With r²SCAN+rVV10, we obtain for zinc blende beryllium selenide a B0 of 82 GPa. Measurements on BeSe (F-43m) find a bulk modulus of 92.2 GPa.
Calculations on NaAlSe2 (space group I4/mcm, No. 140) with r²SCAN+rVV10 yield a B0 of 35 GPa.
With r2SCAN meta-GGA, we obtain for Ba2Zr6N9 (space group P-31m, No. 162) a B0 of 153 GPa.
Calculations on Mg2Rh2Hg (space group Cmcm, No. 63) with DFT-LDA yield a B0 of 132 GPa.
Calculations on Gd2Ti2O7 (space group Fd-3m) with r2SCAN meta-GGA yield a B0 of 202 GPa. As measured, it has a bulk modulus of 176 GPa (high-pressure X-ray diffraction).
With r2SCAN meta-GGA, we obtain for MnTi2O6 (space group Pbcn, No. 60) a B0 of 234 GPa.
With r²SCAN+rVV10, we obtain for CsScO2 (space group P4/nmm, No. 129) a B0 of 56 GPa.
With r2SCAN meta-GGA, we obtain for Ag2UW2O10 (space group Pnma, No. 62) a B0 of 86 GPa.
With r²SCAN+U, we obtain for NiMnAl2O6 (space group R3) a B0 of 235 GPa.
With r2SCAN meta-GGA, we obtain for CoNi2 (space group Cmcm) a B0 of 224 GPa.
Calculations on Mg13Mn17O48 (space group P-1) with r²SCAN+U yield a B0 of 141 GPa.
With r²SCAN+rVV10, we obtain for Mg2HfTiN4 (space group C2, No. 5) a B0 of 192 GPa.
Calculations on Pt4CuAu4Hg3 (space group P3m1) with r2SCAN meta-GGA yield a B0 of 157 GPa.
Calculations on Nd3Ru4Ge13 (space group Pm-3n, No. 223) with r2SCAN meta-GGA yield a B0 of 117 GPa.
Calculations on NaMgAl2SbTe3 (space group Cm, No. 8) with r²SCAN+rVV10 yield a B0 of 38 GPa.
With r2SCAN meta-GGA, we obtain for V3Pt4 (space group I4/mmm) a B0 of 221 GPa.